Calculated properties

[r2SCAN+D3] KEuGeS4 (P2_1): lattice constant a = 6.619 Å, b lattice parameter = 6.668 Å, lattice parameter c = 8.509 Å, beta = 107.71 deg
[PBE+D3] BaSn5 (P6/mmm): cell volume per atom = 29.3 Å³/atom
[r2SCAN0] K3CdB5O10 (P21/c): cell volume per atom = 13.3 Å³/atom; vs observed: volume 13.75 Å³/atom (296 K, diffraction)
[r2SCAN+rVV10] C15 LaRu2 (Fd-3m): energy required to separate the solid into free neutral atoms = 5.97 eV atom⁻¹
[r2SCAN0] NaCl-type potassium bromide, structure from r2SCAN with the rVV10 vdW correction: theoretical energy band gap = 6.73 eV; vs observed: band gap 7.6 eV
[r2SCAN-L] B2 RuGa (Pm-3m): lattice constant a = 3.018 Å; vs observed: a = 3.01 Å (CsCl type)
[DFT-LDA] lawsonite (CaAl2Si2O7(OH)2·H2O) (Cmcm): ΔEf = -2.72 eV atom⁻¹; vs observed: formation enthalpy -4869.1 kJ/mol for CaAl2Si2O7(OH)2(H2O), or -2.6561 eV/atom (lawsonite, 298 K)
[r2SCAN+D3] T′-neodymium cuprate (remark: 4f moments left out): μ_spin(Cu) = 0.48 μ_B; vs observed: ordered moment 0.46 μB (for Cu, neutron scattering)
[PBE0] grossular (Ca3Al2Si3O12): cell volume per atom = 10.4 Å³/atom; vs observed: volume 10.37 Å³/atom (100 K, diffraction)
[BEEF-vdW] cesium bismuth telluride (CsBi4Te6) (C2/m): ΔEf = -0.38 eV atom⁻¹
[RPBE] Ba2ZrS4 (I4/mmm): theoretical minimum vertical gap between the valence and conduction bands = 0.89 eV
[DFT-LDA] Fe3Al (Fm-3m): cell volume per atom = 10.6 Å³/atom